First-principles data

crystal; space group; system; theory; result; experimental value
In6Sb3PAs2; No. 156; -; DFT (LDA); ΔH_f -0.1 eV atom⁻¹; -
ordered In0.4Ga0.4Al0.2P; No. 8; (010) surface, d_slab = 7.9 Å; B3LYP; electron affinity (EA) 3.5 eV; -
ordered Sn0.5Si0.5HfO4; No. 47; -; DFT-PBE; "v_t (polycrystal) 3.604 km s⁻¹; elastic Debye temperature θ_D 528.9 K"; -
1T-cobalt ditelluride; -; atomically thin sheet, 3 monolayers; DFT (LDA); DOS within ~0.2 eV of E_F 0.582 states/eV per atom; -
Al3Ga2InN6; No. 8; neutral V_Al defect (site 2 of 3), supercell of 36 atoms; DFT-PBEsol; "computed largest eigenvalue gap in the neighborhood of the Fermi level 1.491 eV; computed HOMO-LUMO gap 0.035 eV"; -
zinc blende ZnS; No. 216; (110) surface, d_slab = 9.5 Å; PBE+D3(BJ); electron affinity (EA) 3.6 eV; electron affinity 3.8 eV ((110) face, photoemission ionisation energy minus band gap)
Sn2SiGe3; P3m1; In substituting for Sn (site 2 of 2), 12.5% In; DFT-PBEsol; "unit-cell parameter a 4.168 Å; unit cell dimension c 10.35 Å; ⟨d⟩ from the doped site to its 4 NNs 2.595 Å; relative change in volume per atom -0.299 %"; -
MnP-type NiSi; Pnma; (001) surface, 8.3 Å film; PET-OMat-S (machine-learned potential); surface energy per unit area 1.8 J/m^2; -
Mo3Ta3N4; No. 99; (110) surface, d_slab = 6.5 Å; DFT-r2SCAN; DOS within ~0.2 eV of E_F 0.551 states/eV per atom; -
AlMoNbC; No. 187; -; DFT-PBE; "unit-cell parameter a 3.077 Å; unit cell dimension c 13.65 Å"; -
In2GaAlSbAs3; Pmm2; -; DFT-PBEsol; computed energy gap 0.2 eV; -
V3CrO4Cl4; -; sheet; DFT-PBE; "DOS within ~0.4 eV of E_F 0.601 states/eV per atom; spin polarization near E_F 99.98 %; mean 2D Young's modulus 57.76 N/m; maximum atom-resolved spin moment 2.498 Bohr magnetons; enthalpy of mixing from the two-dimensional end members CrOCl and VOCl of the same structure type 4.652 meV/atom"; -